HSE06 hybrid DFT predicts that Cs2KRbMg2Cd2Sb4 in Fmm2, #42 has a computed band gap of 0.8 eV. evGW0@PBEsol gives hexagonal tungsten trioxide in P6/mmm, #191 (+3.38% [1-100]/[0001] shear strain) a computed band gap of 1.5 eV. As measured, WO3 (hexagonal, P6/mmm) has a band gap of 2.74 eV (nanostructure, UV-vis diffuse reflectance). LAK gives c-titanium disulfide (uniaxial strain ε = -0.8% along [001]) a computed band gap of 0.0 eV. Experiment gives unstrained TiS2 (P-3m1) a band gap of 0.2 eV (approximate, degenerate semiconductor). DFT-LDA gives delta-vanadium nitride (at a pressure of 4 GPa) a computed band gap of 0.0 eV. Experimentally, VN (NaCl type, Fm-3m) at ambient pressure has a band gap of 0 eV (a metal, no gap). DFT-LDA gives Sc3Ru2Ga in P4/mmm, #123 ((001) in-plane biaxial strain of +2%) a computed band gap of 0.0 eV. PBEsol+SOC predicts that CaLa2MnO6 in R-3, #148 has a computed band gap of 1.8 eV. DFT-LDA gives AtBr2Cl in Cmc21 (remark: doubtful: it relaxed to a cell whose proportions differ from the given one's by over 8%) a computed band gap of 0.4 eV. r2SCAN meta-GGA predicts that Nb2TaVPb4Sb4 in I4mm, #107 has a computed band gap of 0.0 eV. DFT (PBEsol) predicts that Zr6AgZn in Pm-3, #200 has a computed band gap of 0.0 eV. HSE06 hybrid DFT gives diiron silicide (Fe2Si) in P-3m1, #164 a computed band gap of 0.0 eV. rev-vdW-DF2 gives GaInO3 in R3m, #160 a computed band gap of 0.2 eV. In the lab, GaInO3 (β-Ga2O3 type, C2/m) shows a band gap of 3.3 eV (approximate). HSE12 gives Zr4TiMg5 in P4/mmm, #123 ((001) in-plane biaxial strain of +2%) a computed band gap of 0.0 eV. DSH predicts that Ca5P8 in C2/m, #12 (under biaxial strain of +2% in the (001) plane, other dimensions fixed) has a computed band gap of 2.1 eV. HISS gives Mg2RuCu in P4/mmm, #123 ((110) in-plane biaxial strain of +2%) a computed band gap of 0.0 eV. B1WC gives Li6MoO6 in R-3, #148 a computed band gap of 4.1 eV. DFT (PBEsol) predicts that RuCo3NiAg3 in P1 (P1 order with 53% unlike pairs) has a computed band gap of 0.0 eV. HISS predicts that Ca2NiN2 in C2/m, #12 (+1% [010] uniaxial strain, lateral dimensions fixed) (remark: doubtful) has a computed band gap of 0.9 eV. vdW-DF3-opt2 gives Hf2C in P-3m1, #164 a computed band gap of 0.0 eV. WC predicts that TiTa3 in Fm-3m, #225 has a computed band gap of 0.0 eV. HSE06 hybrid DFT predicts that Pb2FeNbO6 in Fm-3m, #225 (remark: not the ground state) has a computed band gap of 2.5 eV. In experiments on PbFe0.5Nb0.5O3 (perovskite, Cm), the band gap is 2.55 eV (powder, UV-Vis spectroscopy). SOGGA gives Sc8AlInBi2N4 in Imm2, #44 ((001) in-plane biaxial strain of +3%) a computed band gap of 0.0 eV. r²SCAN0 gives CuCNS in P63mc, #186 (uniaxial strain ε = -1.6% along [1-100]) a computed band gap of 3.9 eV. As measured, unstrained CuCNS (P63mc) has a band gap of 3.6 eV. r2SCAN meta-GGA gives Hf5Mn4Cu in P4/mmm, #123 (+2.4% [110] uniaxial strain, lateral dimensions fixed) a computed band gap of 0.0 eV. HSE06 hybrid DFT predicts that La3Au2Ga2 in C2/m has a computed band gap of 0.0 eV.